DFT results

[B2GP-PLYP-D3(BJ)//ωB97X-D3(BJ)] unimolecular decomposition of SiFI3(g) to SiI3(g) and F(g) (remark: not checked against measurements): dissociation energy at 0 K = 6.05 eV
[transition-state theory on PBE0-D3(BJ)] gas-phase reaction BCl2(OEt) → BCl2(OH) + C2H4 (remark: not checked against measurements): base-10 logarithm of the high-pressure limiting rate constant (in s⁻¹) at 200 °C = -13.8, base-10 logarithm of the high-pressure limiting rate constant (in s⁻¹) at 300 °C = -9.0, base-10 logarithm of the high-pressure limiting rate constant (in s⁻¹) at 400 °C = -5.6
[DFT (PBEsol)] magnesium-doped Hf0.5Zr0.5O2 in the polar Pca2_1 phase, Mg on 3.12% of cation sites with compensating V_O on 1.56% of O sites, epitaxially strained to the (111) plane of the polar phase at -1% biaxial strain, in its own lowest-energy orientation, single Zr16Hf15MgO63 SQS (remark: not checked against measurements): smallest of the three pseudocubic lattice parameters = 5.024 Å, intermediate axis length of the pseudocubic unit cell = 5.050 Å, pseudocubic long-axis length = 5.212 Å
[DFT (r2SCAN)] amorphous indium gallium zinc oxide with an atomic ratio of In:Ga:Zn = 1:3:2, In atom (neighbours O at 2.06, 2.12, 2.15 and 2.17 Å; H at 1.82 Å; nearest metal Zn at 2.95 Å; 1.82 Å from the defect) at interstitial H (charge -1; as H on metal; nearest metals In at 1.8 Å, Ga at 2.7 Å, Ga at 2.7 Å, Zn at 2.8 Å and Zn at 2.9 Å) (remark: such values missed their lab check, which had only other elements; a learned potential made the glass; usually not the lowest form at this charge): QCC C_Q for In-115 = -253 MHz, quadrupole asymmetry parameter η = 0.40
[B2GP-PLYP-D3(BJ)//ωB97X-D3(BJ)] the gas-phase dissociative electron attachment e⁻ + As(SH)3 → As(SH)2⁻ + SH (remark: not checked against measurements): thermochemical threshold E_th(0 K) = 0.73 eV
[ωB97X-D3(BJ)] gas-phase reaction Mo(CO)5 + Si(OH)2(OSiH3)2 → MoH(OSi(OH)(OSiH3)2)(CO)5, second reactant: a molecular model of a geminal silanol; surface modeled: silica: partial charge on the product's molybdenum atom (Hirshfeld scheme) = 0.33 e
[HSE06 on r2SCAN geometries] a-In-Zn-O (cation ratio In:Zn = 1:3), Zn atom (neighbours O at 2.08, 2.09, 2.12, 2.12 and 2.18 Å; H at 1.89 Å; nearest metal Zn at 2.82 Å; 1.89 Å from the defect) at interstitial H (charge 0; as H on metal; nearest metals Zn at 1.9 Å, Zn at 2.2 Å, Zn at 2.7 Å, Zn at 2.7 Å and Zn at 2.9 Å) (remark: a learned potential made the glass; this form is never the stable one in HSE06): site-projected s spin magnetisation (PAW sphere) = -0.004 electrons, on-site p spin magnetisation within the PAW radius = 0.005 electrons, n_d↑ − n_d↓ in the atom's PAW sphere = 0.028 electrons
[r2SCAN with a full core hole] amorphous In-Ga-Zn oxide (In:Ga:Zn = 1:1:4), O atom (neighbours Zn at 1.95 Å (which has 4 O), In at 2.04 Å (5 O), In at 2.10 Å (6 O)), defect-free, quenched sample 2, 1 eV broadening, energy scale calibrated to ZnO's measured peak (remark: such values missed their lab check; a learned potential made the glass): E_onset (O K-edge, σ = 0.25 Mb) = 531.15 eV, spectral centroid E_c of the oxygen K-edge absorption in the range 528 to 548 eV = 538.67 eV, position of the 1st of 4 absorption peaks at the O K edge = 532.7 eV, E_peak (O K-edge XAS, 2nd of 4 peaks) = 534.3 eV, oxygen K-edge NEXAFS peak position (3rd peak out of 4) = 538.0 eV, photon energy of the 4th of 4 absorption maxima at the oxygen K edge = 541.4 eV
[rev-vdW-DF2] titanium disilicide (TiSi2) [Fddd, No. 70], (111) face, outer planes as cut: Ti/Si/Si/Si at depths of 0.0/0.3/1.3/1.5 Å, axes: 4.8 × 8.3 × 8.5 Å (remark: not checked against measurements): vacuum work function = 3.61 eV; vs measured: TiSi2 (Fddd): work function = 4.53 eV (photoemission in ultrahigh vacuum)
[RPBE//rev-vdW-DF2] AlH(acac)* → AlH* + acac* on Ni(111), acac: acetylacetonate (remark: this method puts whole depositions too far uphill): reaction energy with each species adsorbed separately = 2.34 eV
[r2SCAN+rVV10] free-standing brookite TiO2(100) slab with 6 cation layers, hkl in the 9.2 × 5.4 × 5.1 Å cell setting, 4 H2O/28 Å² adsorbed on each face (remark: not checked against measurements): average Bader charge on surface H2O species coordinated to 1 metal atom = 0.02 e
[dielectric-dependent range-separated hybrid r2SCAN] N substituting for S in free-standing monolayer 2H-WS2 (remark: such values missed their lab check): ε(+/0) − E_v = 0.21 eV, donor ionization energy (+/0) = 2.72 eV, ε(+1/0) − E_vac = -6.22 eV, acceptor ionization energy (0/-) = 1.33 eV, E_c − ε(0/-) = 1.60 eV, ε(0/-1) − E_vac = -5.10 eV
[B3LYP-D4/C-PCM] third transition state in the aqueous cleavage of the Si-Si bond of SiH(NH2)2-SiH3 (a cluster model of silicon-rich nitride) by HF2⁻, 3 further explicit waters, etchant at 1 mol/L, associative path; at this point: Si-Si breaks: silicon–silicon separation along the bond to the leaving group = 3.061 Å, modulus of the imaginary frequency ω_i = 162 cm^-1
[RPBE on rescaled PBEsol geometries] Pt [Fm-3m], adsorbed atomic H on the (111) surface, unreconstructed, with the B step (close-packed, with a triangular microfacet), on the vicinal (332) surface with terraces 12.8 Å wide, one H per 8.3 Å of step, with H in the terrace's middle, in an hcp hollow, bonded to 3 Pt of the terrace (remark: not checked against measurements; a single point with large forces left, so relaxing it would change the energy): energy relative to the most stable terrace site = 0.11 eV
[rev-vdW-DF2] H-passivated Si(100)-2×1 surface made up of H–Si–Si–H dimers, band of the Ru-C stretch of CH bonded to two C and Ru (mixed with the motion of the slab's own bonds; Ru-Si stretch of Si bonded to Ru and four Si; the lower in wavenumber of 2 such; one mode per cell) at the reacting site after the step Si-H* + RuCp2 → Si-Ru(C5H5)* + CpH, A_cell = 1.2 nm² (remark: the product may have lower forms): average bond length for the stretching mode = 2.230 Å
[rev-vdW-DF2] the reaction cyclo[CH(SiH3)CHCHCHCH]* → (Cp)* + SiH3* on Ni-terminated δ-Ni2Si(100) (axes b < a < c) (remark: this method missed its lab check; it probably has a faster way to split): forward barrier E_a,fwd, referenced to the adsorbed reactant = 1.24 eV, energy of the activated complex relative to the reactant in the gas phase = -1.84 eV
[DFT (r2SCAN)] hcp-Ru STGB (10-11)[1-210] with Ge solute, 0.66 nm² per solute atom (remark: only its sign was checked against measurements): solute-induced change in the work of separation per solute atom in the Rice-Wang model, solute staying where cleavage leaves it (negative = embrittling) = -1.27 eV, solute-induced change in work of separation, without solute migration to a more stable surface site = -0.31 J/m²
[CCSD(T)//PBE0-D3(BJ)] gas-phase reaction CH3NCH2 → CH2NCH2 + H (remark: not checked against measurements): molar reaction enthalpy at 298 K = 369.6 kJ mol⁻¹
[CCSD(T)//ωB97X-D3(BJ)] gaseous PF3, name: phosphorus trifluoride: vertical ionization energy = 12.26 eV
[binary-encounter-Bethe (BEB) theory on Hartree-Fock orbitals with an ωB97M-V threshold] gaseous Mg(O2CH), name: (formato)magnesium (remark: not checked against measurements): total electron-impact ionization cross section Q_ion(50 eV) = 6.71 Å², total electron-impact ionization cross section Q_ion(70 eV) = 7.05 Å², total electron-impact ionization cross section Q_ion(100 eV) = 6.89 Å², total electron-impact ionization cross section Q_ion(200 eV) = 5.59 Å², total electron-impact ionization cross section Q_ion(500 eV) = 3.37 Å², total electron-impact ionization cross section Q_ion(1000 eV) = 2.07 Å²
[rev-vdW-DF2] RhF5 on Si-terminated RhSi(011) (MnP prototype, axes b < a < c): ΔZPE_ads = 0.01 eV, net adsorbate charge (Bader partitioning of the electron density) = -2.05 e, work function shift on adsorption at 1 adsorbate per 1.58 nm² = 1.26 eV, maximum harmonic vibrational wavenumber of the adsorbate = 552 cm^-1
[r2SCAN+rVV10] amorphous SiCN:H with a hydrogen content of 39 at.% (simulation cell Si36N22C28H54), reaction Si-N + HCl → Si-Cl + H-N of one molecule with one Si-N bond, attack at Si bearing 3 N and 1 C, one 1.77 Å bond chosen as representative, leaving N attached to 3 Si with its other bonds 118° and 122° from it (remark: the glass is a bond-switching model): ΔZPE of reaction (vs. free molecule + bare glass) = 0.16 eV
[LC-ωPBE-D3(BJ)/SMD//B3LYP-D4] the aqueous cleavage of the Zr-O bond of ZrF3-OZr(OH)3 (a cluster model of ZrO2) by H2O2 (keeping its O-O bond), 3 further explicit waters, etchant at 1 mol/L, a path on which the metal first binds the new group (remark: this method missed its lab check; the metal has fewer neighbors than in many solids, so may react far more easily than its film; the metal may hold too few waters; ωB97M-V's barriers on metals are below measured ones; forms with a further bridge, which can be much lower, were left out): largest free energy barrier at 25 °C measured from the reactants or any preceding minimum = 44.7 kJ mol⁻¹, log₁₀(k_TST/s⁻¹) per bond (25 °C, [etchant] = 1 M) = 5.0
[r2SCAN+rVV10] parallel-stacked 4-layer WSe2 with an AbA BcB AbA BcB sequence, stacking read from the bottom up, capitals denote anions, doped in a symmetric double-gate geometry, carrier temperature 300 K, ions clamped, steps taken as upper minus lower vacuum after extrapolating each to halfway between the outermost atomic planes (remark: this method missed its lab check): potential jump when doped with 3×10¹³ h⁺/cm² = -32.6 mV, potential jump when doped with 1×10¹³ h⁺/cm² = -50.4 mV, potential jump when doped with 0.3×10¹³ h⁺/cm² = -49.5 mV, electrostatic potential step Δφ in the undoped limit = -47.2 mV, potential step at an electron density of 0.3×10¹³ cm⁻² = -47.9 mV, potential step at an electron density of 1×10¹³ cm⁻² = -43.0 mV
[HSE06-D3(BJ)//r2SCAN+rVV10] amorphous Si3N4 with 4.3 NH2 and 4.3 NH per nm², carrying the product of N-H* + Mo(NtBu)2(NMe2)2 → N-Mo(NtBu)2(NMe2)* + HNMe2, reaction Mo(NtBu)2(NMe2)* + H2 → MoH(NtBu)(NHtBu)(NMe2)*, slab cell with a surface area of 2.33 nm² (remark: not checked against measurements; its edge-sharing tetrahedra may be unusually reactive; one patch of a glass that a learned potential made; the slab has a lower form): transition-state energy relative to the adsorbed state = 1.26 eV, transition-state level, with the zero of energy at the separated reactants = 1.16 eV, ΔE, separated reactants → adsorbed products = 0.19 eV
[DFT (r2SCAN)] H at an interstitial site in amorphous In-Ga-Zn oxide (In:Ga:Zn = 1:3:6 at. ratio), 154-atom model no. 5, E_F = E_CBM, chemical potential from ½H2 (remark: a learned potential made the glass; the activation energy is too high, to judge by measurements): ΔE_f(min) + ΔE_m(long-range) for charge state +1 = 0.27 eV
[scalar-relativistic MP2] Si + Pb system (two neutral atoms in free space), lowest-lying state found, measured from the free-atom dissociation limit (remark: not checked against measurements; less sure, as one determinant describes the pair poorly): pair interaction energy at an interatomic distance of 0.6 Å = 959.3 eV
[ωB97M-V//ωB97X-D3(BJ)] gas-phase Si⁻ formation from Si(NC4H8)⁻ by NC4H8 elimination, ligand: pyrrolidino (remark: not checked against measurements; a ground state's spin is unsure): E_diss at 0 K = 2.69 eV
[RPBE//rev-vdW-DF2] Zr-Zn compound Zr2Zn [I4/mmm, No. 139] (remark: not checked against measurements; has imaginary modes): Gibbs free energy of formation at 200 °C (harmonic approximation) = -0.170 eV atom⁻¹, Gibbs free energy of formation at 300 °C (harmonic approximation) = -0.170 eV atom⁻¹, Gibbs free energy of formation at 400 °C (harmonic approximation) = -0.169 eV atom⁻¹
[r2SCAN on r2SCAN+rVV10 geometries] hydroxyl-covered MgO(111) bearing 13.1 bridge-bonded OH per nm², Hf atom (in Cl3Hf; bonded to 3 Cl, and to 3 O of the surface) of the adsorbed product of the step O-H* + HfCl4 → O-HfCl3* + HCl, surface coverage 1.09 nm⁻² (remark: the product may have lower forms): ground-state QTAIM charge of Hf = 2.50 e, Hf Bader charge (core-hole state, incl. hole charge) = 2.56 e, screening electrons gained by the adsorbate with the core hole (Bader count, which overstates charge transfer) = 0.42
[PBE0-D3(BJ)] gaseous Al(CH3)I2: permanent dipole moment = 1.68 D, HOMO level = -7.62 eV, calculated HOMO–LUMO energy gap = 6.14 eV, zero-point energy (ZPE) = 98.5 kJ mol⁻¹, S⦵ at 298 K = 366 J/(mol K)
[rev-vdW-DF2//r2SCAN+rVV10] hydroxylated monoclinic HfO2(-111) with 2.3 terminal and 2.3 bridging OH/nm², reaction O-H* + MoF6 → O-MoF5* + HF (first ligand exchange), lateral cell area of 1.31 nm² (remark: not checked against measurements; other bonds change too): adsorption energy of the reactant before it reacts (negative values mean binding) = -2.10 eV, overall reaction energy, from separated reactants to separated products = -2.17 eV, ΔE_rxn from the separated reactants to the adsorbed products, prior to desorption = -1.88 eV